PBE run on Pb2SnTiO6 [R3m] finished: volume = 13.5 Å³/atom
PBE run on Mg2TiO4 [Fd-3m], on the lattice of Mg2SiO4 finished: εs = 8.3; vs measured: unstrained Mg2TiO4 (spinel, Fd-3m): static permittivity 14 (293 K, at 1 MHz)
PBEsol run on TaAs2 [C2/m, no. 12], +0.8% biaxial strain in the (010) plane (remark: without LO-TO splitting) finished: highest optical phonon frequency at Γ = 271 1/cm; vs measured: unstrained TaAs2 (monoclinic, C2/m): highest zone-centre phonon 286.3 cm⁻¹ (single crystal, 10 K, polarized Raman scattering)
PBE run on Na4Cd2CS2 [P4/mmm, no. 123] finished: lowest zone-centre optic mode frequency (negative when imaginary) = 33.20 1/cm
rSCAN run on InAlAsSb [P3m1] finished: theoretical direct band gap = 0.300 eV
r2SCAN run on ordered K0.5Rb1.5NiO2 [Amm2, no. 38], +1.2% biaxial strain in the (001) plane finished: max. atomic spin moment ms = 1.280 μ_B
PBE run on ordered Zr0.25Hf0.75Si0.5Ge0.5 [Pmm2, no. 25], at 12 GPa finished: average DOS within approximately ±0.2 eV of the Fermi level = 0.408 states/eV per atom
PBEsol run on LiBiTeO6 [Imma, no. 74] finished: directionally averaged hole effective mass (harmonic mean) = 2.655 m0